1. ordered In0.6Ga0.4P0.8As0.2 [R3m]: MACE-MPA-0 (machine-learned potential) (remark: without LO-TO splitting) highest phonon wavenumber at q = 0 (without LO–TO splitting) 339 cm⁻¹
2. WZ AlAs: PET-OMat-S (machine-learned potential) (remark: without LO-TO splitting) highest phonon wavenumber at q = 0 (without LO–TO splitting) 351 cm⁻¹; vs observed: AlAs (zinc blende, F-43m): highest zone-centre phonon 363 cm⁻¹ (Raman)
3. SnGeSi2O8 [R3m]: rigid-ion Morse (force field) (remark: without LO-TO splitting) highest phonon wavenumber at q = 0 (without LO–TO splitting) 1096 cm⁻¹
4. ordered GaP0.5Sb0.5 [P-4m2], biaxially strained by +3% in the (001) plane, cell otherwise fixed: PET-OMAD-S (machine-learned potential) (remark: without LO-TO splitting) highest phonon wavenumber at q = 0 (without LO–TO splitting) 297 cm⁻¹
5. WS2, 2D sheet: PET-MAD-S 1.6+D3(BJ) (machine-learned potential) (remark: without LO-TO splitting) highest phonon wavenumber at q = 0 (without LO–TO splitting) 412 cm⁻¹
6. zinc-blende AlP, ε_biax = -1.2% in the (110) plane: GFN1-xTB (tight binding) (remark: without LO-TO splitting) highest phonon wavenumber at q = 0 (without LO–TO splitting) 385 cm⁻¹; vs observed: unstrained AlP (sphalerite, F-43m): zone-centre TO phonon 439 cm⁻¹ (298 K)
7. HfS2 [P42/nmc]: GGA-PBE (remark: without LO-TO splitting) highest phonon wavenumber at q = 0 (without LO–TO splitting) 381 cm⁻¹; vs observed: HfS2 (1T, P-3m1): highest zone-centre phonon 337.4 cm⁻¹ (single crystal, 300 K, Raman scattering)
8. ordered Sn1.5Ge1.5As4 [R3], uniaxial strain ε = -1% along [0001]: GGA-PBE (remark: without LO-TO splitting) highest phonon wavenumber at q = 0 (without LO–TO splitting) 244 cm⁻¹
9. TlLiOS [P4/nmm]: LDA (remark: without LO-TO splitting) highest phonon wavenumber at q = 0 (without LO–TO splitting) 526 cm⁻¹
10. Ta5C2N3 [R-3m]: PET-OMat-S (machine-learned potential) (remark: without LO-TO splitting) highest phonon wavenumber at q = 0 (without LO–TO splitting) 677 cm⁻¹
11. ordered CsI0.5Br0.5 [Fm-3m], ε_biax = +1.6% in the (001) plane: LAK (remark: without LO-TO splitting) highest phonon wavenumber at q = 0 (without LO–TO splitting) 73 cm⁻¹
12. ordered Si0.5Sn0.5 [P63/mmc]: PET-OMAD-S (machine-learned potential) (remark: without LO-TO splitting) highest phonon wavenumber at q = 0 (without LO–TO splitting) 434 cm⁻¹
13. AuScSe2 [I41/amd]: PET-MAD-S 1.6 (machine-learned potential) (remark: without LO-TO splitting) highest phonon wavenumber at q = 0 (without LO–TO splitting) 212 cm⁻¹
14. MoW [Cmmm]: GGA-PBE (remark: without LO-TO splitting) highest phonon wavenumber at q = 0 (without LO–TO splitting) 242 cm⁻¹
15. YAg2P2 [I4/mmm]: SevenNet-l3i5 (machine-learned potential) (remark: without LO-TO splitting) highest phonon wavenumber at q = 0 (without LO–TO splitting) 335 cm⁻¹
16. GeSi3 [P3m1]: GGA-PBE (remark: without LO-TO splitting) highest phonon wavenumber at q = 0 (without LO–TO splitting) 481 cm⁻¹; vs observed: Si0.75Ge0.25 (diamond-type random alloy, Fd-3m): highest zone-centre phonon 502 cm⁻¹ (film, 300 K, Raman scattering)
17. w-BN [P63mc]: PET-OMAD-S (machine-learned potential) (remark: without LO-TO splitting) highest phonon wavenumber at q = 0 (without LO–TO splitting) 1132 cm⁻¹; vs observed: BN (hexagonal, P63/mmc): highest zone-centre phonon 1370 cm⁻¹ (Lorentz oscillator parameters from literature infrared data)
18. ordered Al0.75In0.25 [Pm-3m], ε_biax = +1.5% in the (111) plane: GGA-PBE (remark: without LO-TO splitting) highest phonon wavenumber at q = 0 (without LO–TO splitting) 235 cm⁻¹
19. Ba2PbSnO6 [P4/mmm]: GGA-PBE (remark: without LO-TO splitting) highest phonon wavenumber at q = 0 (without LO–TO splitting) 620 cm⁻¹
20. TiCr2NbO8 [Cmmm]: PET-OMat-S (machine-learned potential) (remark: without LO-TO splitting) highest phonon wavenumber at q = 0 (without LO–TO splitting) 755 cm⁻¹
21. NiCu2Al3 [P4/mmm]: EAM (force field) (remark: doubtful: it relaxed to a cell whose proportions differ from the given one's by over 8%; without LO-TO splitting) highest phonon wavenumber at q = 0 (without LO–TO splitting) 281 cm⁻¹
22. ordered Cd0.25Hg0.75S0.25Te0.75 [Pmm2], uniaxial strain ε = +0.75% along [100]: GGA-PBE (remark: without LO-TO splitting) highest phonon wavenumber at q = 0 (without LO–TO splitting) 214 cm⁻¹
23. perovskite KTaO3, ε_biax = +2.4% in the (111) plane: MACE-MPA-0 (machine-learned potential) (remark: without LO-TO splitting) highest phonon wavenumber at q = 0 (without LO–TO splitting) 466 cm⁻¹; vs observed: unstrained KTaO3 (Pm-3m): highest zone-centre phonon 546 cm⁻¹ (single crystal, 300 K, hyper-Raman scattering)
24. Ge3C5 [P-43m]: GFN1-xTB (tight binding) (remark: without LO-TO splitting) highest phonon wavenumber at q = 0 (without LO–TO splitting) 825 cm⁻¹